Simulation summary

When γ-MnS in P63mc (at 1.5 GPa) is calculated with hybrid DFT (HSE06) (remark: not the ground state; doubtful), the calculated energy band gap is 1.71 eV.
When Ba2RuBiO6 in Fm-3m, no. 225 is calculated with hybrid DFT (HSE06) (remark: not the ground state), the calculated energy band gap is 1.34 eV.
When unstrained Ga2PAs (alloy, F-43m) is measured, the band gap is 2.0 eV (300 K). We ran DFT (r2SCAN) on Ga2PAs in Cm (+3% biaxial strain in the (010) plane, other dimensions held) and found that its calculated energy band gap is 0.96 eV.
We ran hybrid DFT (HSE06) on Ba2MgS2Br2 in I4/mmm, no. 139 (+3.6% biaxial strain in the (001) plane, other dimensions held) and found that its calculated energy band gap is 3.58 eV.